## KPtGa2 (space group P2_1/c)
r2SCAN+rVV10 results
modulus of rigidity (G): 16 GPa
elastic modulus: 42 GPa

## SnCl4·3H2O (space group P2_1/c)
r2SCAN+rVV10 results
modulus of rigidity (G): 7 GPa
elastic modulus: 19 GPa

## Ca3Al2Si3O12 (space group Ia-3d)
DFT-r2SCAN results
modulus of rigidity (G): 109 GPa
elastic modulus: 269 GPa
measured: shear modulus 107 GPa (cubic garnet, single crystal, resonant ultrasound spectroscopy)

## AgAl5S8 (space group Pmma)
r2SCAN+rVV10 results
modulus of rigidity (G): 42 GPa
elastic modulus: 109 GPa

## Cs2Lu4MgTe8 (space group Pmma)
r2SCAN+rVV10 results
modulus of rigidity (G): 22 GPa
elastic modulus: 55 GPa

## zinc-blende BeTe
r2SCAN+rVV10 results
modulus of rigidity (G): 43 GPa
elastic modulus: 104 GPa

## pyrochlore Y2Hf2O7
r2SCAN+U results
modulus of rigidity (G): 103 GPa
elastic modulus: 260 GPa

## Rh15Pt8Sn5 (space group R-3m)
DFT-r2SCAN results
modulus of rigidity (G): 95 GPa
elastic modulus: 252 GPa

## MgTi36InSi16N18 (space group Pm)
DFT-r2SCAN results
modulus of rigidity (G): 122 GPa
elastic modulus: 301 GPa

## Mn3N (space group Pmma)
DFT-r2SCAN results
modulus of rigidity (G): 81 GPa
elastic modulus: 194 GPa

## Cu2NiIn (space group Cmcm)
DFT-r2SCAN results
modulus of rigidity (G): 44 GPa
elastic modulus: 119 GPa

## Ti7In2SnB6N2 (space group P3m1)
DFT-r2SCAN results
modulus of rigidity (G): 131 GPa
elastic modulus: 313 GPa

## Li2CaTiO4 (space group Pnma)
DFT-r2SCAN results
modulus of rigidity (G): 32 GPa
elastic modulus: 82 GPa

## NaZnIn2(PO4)3 (space group C2/c)
DFT-r2SCAN results
modulus of rigidity (G): 44 GPa
elastic modulus: 113 GPa

## Sr2Ca3C3P2 (space group Pnma)
DFT-r2SCAN results
modulus of rigidity (G): 37 GPa
elastic modulus: 90 GPa

## Li2CdSnS4 (space group C2/m)
r2SCAN+rVV10 results
modulus of rigidity (G): 13 GPa
elastic modulus: 34 GPa